Crystal; Space group; System; experimental value; Functional; Result
LuOH; R-3m, #166; -; -; GGA-PBEsol; calculated minimum direct band gap 3.388 eV
antifluorite dirubidium oxide; Fm-3m, #225; at 1.5 gigapascals; -; optB88-vdW; calculated minimum direct band gap 2.439 eV
CsSnI2Br; Pmmm; -; CsSnI2Br (alloy, Pm-3m): band gap 1.41 eV (film, 295 K, diffuse reflectance); PBEsol+D3(BJ); calculated minimum direct band gap 1.414 eV
SnGe₂C₃Si₂; P1, #1; (001)-plane biaxial strain: +2.4%; -; r2SCAN0; calculated minimum direct band gap 1.263 eV
InGaSSe; P6₃mc, #186; -; -; PBE0; calculated minimum direct band gap 2.183 eV
Mg₂Zn₂SeTe₃; P-4m2, #115; -; -; PBEsol0; "calculated minimum direct band gap 3.129 eV; median energy of optical transitions 6.367 eV"
C₃H₅N₉; P-1, #2; (001)-plane biaxial strain: +1.5%; -; rVV10; calculated minimum direct band gap 3.193 eV
bismuth trisulfide; Pccn, #56; -; Bi2S3 (Pnma): smallest direct gap 1.7 eV (electrodeposited film); HSE; calculated minimum direct band gap 2.411 eV
chromium dinitride; P6₃/mmc, #194; -; -; B3LYP; calculated minimum direct band gap 1.157 eV
Sn₃HfS₃Se₅; P3m1, #156; (0001)-plane biaxial strain: -2%; -; r2SCANh; "calculated minimum direct band gap 1.786 eV; median energy of optical transitions 5.682 eV"
CSe2; R-3m; -; -; HSE06+D3; "calculated minimum direct band gap 3.405 eV; hole effective mass (harmonic mean over directions) 0.966 m₀; elastic modulus C11 4.88 GPa; elastic modulus C12 4.07 GPa; elastic modulus C13 0.60 GPa; elastic modulus C33 8.37 GPa"
tin(IV) oxide; P4₂/mnm, #136; in the TiO₂ lattice; unstrained SnO2 (rutile, P42/mnm): band gap 3.5 eV; B3LYP; calculated minimum direct band gap 4.994 eV
ZrSiC₂; P3m1, #156; (0001)-plane biaxial strain: -1%; -; GGA-PBEsol; calculated minimum direct band gap 0.279 eV
C₂₄H₁₆; P2₁, #4; at 4 gigapascals; C24H16 (P21): optical gap 2.21 eV (film, UV-vis absorption onset); non-SCC DFTB+LJ (tight binding); calculated minimum direct band gap 1.519 eV
C16H20Te2; P-1; -; -; HSE06+D3(BJ); "calculated minimum direct band gap 2.912 eV; hole effective mass (harmonic mean over directions) 2.649 m₀; arithmetic mean of the Voigt and Reuss shear moduli 3.82 GPa; VRH Young's modulus 10.26 GPa; Voigt-Reuss-Hill Poisson ratio ν_VRH 0.341"
BaCaBiBr; R-3m, #166; -1.5% strain applied along the [1-100] axis; -; HSE; calculated minimum direct band gap 2.432 eV
C₉H₈ClNO₃; P-1, #2; at 3 gigapascals; -; GW (G₀W₀@r2SCAN); calculated minimum direct band gap 5.372 eV
SrCuSeF; P4/nmm; +0.75% biaxial strain in the (001) plane; SrCuSeF (P4/nmm): band gap 2.8 eV (film, UV-vis-NIR optical transmission); RS-DDH; "calculated minimum direct band gap 2.575 eV; median energy of optical transitions 7.165 eV"
AuBiTe; C2/c, #15; (001)-plane biaxial strain: +2.4%; -; r²SCAN; calculated minimum direct band gap 0.599 eV
CdGe₃Se₂Te₂; R3m, #160; -; -; HSE; calculated minimum direct band gap 1.178 eV
TeSe₃O; P1, #1; -; -; DD-r2SCANH; calculated minimum direct band gap 1.893 eV
PbSnCdSe3; P21/m; -; -; HSE; calculated minimum direct band gap 1.345 eV
LiGeNO; Pmmn, #59; in the LiSnNO lattice; -; HSE; calculated minimum direct band gap 1.863 eV
moissanite-6H (carborundum); -; relaxed from P63mc polymorph 2; SiC (3C, F-43m): smallest direct gap 6.0 eV (298 K); mBJ; calculated minimum direct band gap 4.111 eV